Computed values

SnSrTl2Se3 (space group R3m, #160) by r2SCAN+rVV10 → atomic volume 30.2 A^3/atom
FeNaF3 (space group Cc, #9) by r2SCAN+U → maximum local magnetic moment 3.43 μB, μ_0M 0.00 T, magnetic energy difference ΔE = E_other − E_FM (lowest-energy other order) -25 meV per magnetic atom; vs experimental value: FeNaF3 (Pnma): ordered moment 4.242 μB (for Fe, powder neutron diffraction)
NaOsO2Cl2 (space group Amm2) by r2SCAN, from the optical spectrum → intraband plasma energy ħω_p 4.42 eV
CrLuSeS (space group Cm, #8) by r²SCAN → E_f -1.41 eV atom⁻¹
Zn2PdNi (space group I4/mmm, #139) by phonons alone in r2SCAN, at 300 K → electron λ_mfp (300 K, r2SCAN) 28.9 nm
BaSbO3 (space group Fm-3m, #225) by G₀W₀@r2SCAN (with r2SCAN's spin-orbit coupling added) → computed direct QP gap (G₀W₀+SOC) 3.01 eV, computed minimum direct gap minus fundamental gap from G0W0 with spin-orbit coupling 1.32 eV
Ga2CdI2Br6 (space group P-3, #147) by r2SCAN, averaged at 300 K → average effective mass of holes 18.87 mₑ
ScAgRb2F6 (space group Fm-3m, #225) by the Bethe-Salpeter equation (on r2SCAN's bands) → BSE-calculated electron–hole binding energy of the lowest-lying spin-singlet exciton 2.803 eV, energy of the first bright exciton relative to the lowest singlet 2183 meV, total oscillator strength of the lowest bright exciton 0.25 per nm³, oscillator strength f of the lowest-energy bright exciton, maximized over light polarization 0.2 per nm³, singlet–triplet exchange splitting of the lowest exciton 497.9 meV